Computed values

At the HSE level, FeNiP in No. 189 (under +5.4% shear between [11-20] and [0001]) shows an electronic density of states near the Fermi level (within about 0.2 eV) of 0.208 states/eV per atom, a spin polarization near EF of 40.65 % and a largest local spin magnetic moment μ_spin of 3.209 Bohr magnetons.
At the DFT-LDA level, In3P2As in No. 164 shows an electronic density of states near the Fermi level (within about 0.2 eV) of 0.495 states/eV per atom.
According to PET-OMAD-S (machine-learned potential), Ca2PdSi in No. 38 has a lowest Γ-point phonon frequency excluding acoustic modes (imaginary reported as negative) of 87.04 cm^-1.
At the DFT-LDA level, Cu3Au-type Pt3Sn ((111) in-plane biaxial strain of +1%) (remark: without LO-TO splitting) shows an ω_max(Γ) of 176 cm^-1.
At the TM level, Ti7TaC4 in No. 160 shows a mean atomic volume of 13.3 Å^3/atom.
According to GGA-PBEsol, BaSrScNbO6 in No. 8 ((001)-plane biaxial strain: +1%, cell clamped out of plane) has a relative permittivity εr (electronic contribution, averaged over directions) of 5.113 and a long-wavelength index of refraction (isotropic average) of 2.261.
At the MS-PBEl level, Au2CrO2 in No. 164 (remark: doubtful: the k-mesh, or the interpolation on it, may be too coarse) shows a net spin moment of 0.54 μB per atom.
At the SOGGA level, Ti2SnS5Te in No. 1 shows an electronic density of states near the Fermi level (within about 0.2 eV) of 0.246 states/eV per atom.
At the r²SCAN level, CdGeN2 (cadmium germanium nitride) in No. 122 shows an E_f of -0.10 eV per atom.
According to r²SCAN, Sr2HfS4 in Pbam has a unit-cell edge length a of 7.339 Å, a b-axis lattice constant of 11.94 Å, a lattice parameter c of 3.991 Å, a theoretical density of 4.576 g cm⁻³ and a nearest-neighbor distance averaged over all atoms of 2.660 Å.
At the r²SCAN level, MgSb2 in No. 33 shows a mean atomic volume of 36.1 Å^3/atom.
At the PET-OMat-S (machine-learned potential) level, Y2C3N6 in No. 12 ((001) in-plane biaxial strain of +1.2%) shows a mean atomic volume of 13.2 Å^3/atom.
According to r²SCAN, SrSnSSe in P4/mmm (on the lattice of SrPbSSe) (remark: without LO-TO splitting) has an ω_max(Γ) of 201 cm^-1.
At the DD-PBE0 level, Sr2AlNbO6 (strontium aluminum niobate) in No. 225 shows a calculated minimum direct band gap of 5.043 eV.
At the GGA-PBEsol level, orthorhombic lanthanum tantalate shows a calculated band gap Eg of 3.32 eV.
At the GFN1-xTB (tight binding) level, SnGe2Si5 in No. 25 ((100) in-plane biaxial strain of -2.4%) shows a strain energy per atom of 11.52 meV/atom and a mean biaxial stress (tension positive) of -3.007 GPa.
According to DD-r²SCANH, Li2BaSrSb2 in No. 115 has a calculated minimum direct band gap of 2.535 eV.
According to r²SCAN, Sr2AgO2Br in No. 166 has a unit-cell edge length a of 4.021 Å, a lattice parameter c of 29.92 Å, a theoretical density of 4.697 g cm⁻³ and a nearest-neighbor distance averaged over all atoms of 2.365 Å.
According to rev-vdW-DF2, Cs2PbZn2Se3S in No. 8 (remark: doubtful: it includes the strain energy of another functional's geometry) has an E_f of -0.89 eV per atom.
At the SCAN level, PdPtNi2 in No. 123 (lattice parameters set to FePtNi2 values) shows an electronic density of states near the Fermi level (within about 0.2 eV) of 1.083 states/eV per atom, a mean magnitude of the group velocity on the Fermi surface of 3.401 10⁵ m/s, a spin polarization near EF of -65.48 % and a largest local spin magnetic moment μ_spin of 0.915 Bohr magnetons.
At the MACE-MPA-0 (machine-learned potential) level, WP2 in Cmc21 (+1% biaxial strain in the (100) plane) (remark: without LO-TO splitting) shows an ω_max(Γ) of 425 cm^-1. Experiment gives unstrained WP2 (Cmc21) a highest zone-centre phonon of 550 cm⁻¹ (single crystal, Raman scattering).
At the revPBE0 level, Na2RuZnC6N6 in No. 225 shows a calculated band gap Eg of 4.70 eV.
At the GGA-PBEsol level, LaScAl2 in Fm-3m (on the lattice of LaScZn2) shows an electron-phonon interaction constant lambda of 0.236 and a 300 K electron mean free path of 8.667 nm.
According to HSE, Al4AsSb3 in P3m1 (+1.5% uniaxial strain along [0001]) has a calculated minimum direct band gap of 0.926 eV.
At the rVV10 level, NiCoS2 in No. 115 (remark: not the ground state; without LO-TO splitting) shows an ω_max(Γ) of 327 cm^-1.
At the r²SCAN level, LiGaSTe in Cc (remark: doubtful) shows an effective mass of electrons of 0.53 mₑ.
At the HSE level, zinc-blende cadmium telluride (under +4.5% shear between [001] and [110]) shows a nearest-neighbor distance averaged over all atoms of 2.829 Å, a shortest Te nearest-neighbour distance of 2.829 Å and a longest Te bond length in the first coordination shell of 2.857 Å.
At the PET-OMat-S (machine-learned potential) level, SrLaPd2As2 in No. 12 shows a mean atomic volume of 23.5 Å^3/atom.
According to HSE, Y4GePTe2 in No. 10 has a B0 of 71 GPa.
At the r²SCAN level, HfTaVSi6 in P2 shows a mean atomic volume of 14.3 Å^3/atom.
At the MACE-MPA-0 (machine-learned potential) level, Ag2Li2SrP2 in R-3m shows an E_f of -0.57 eV per atom.
At the r²SCAN level, Cs3AuBr2 in No. 139 (remark: without LO-TO splitting) shows an ω_max(Γ) of 76 cm^-1.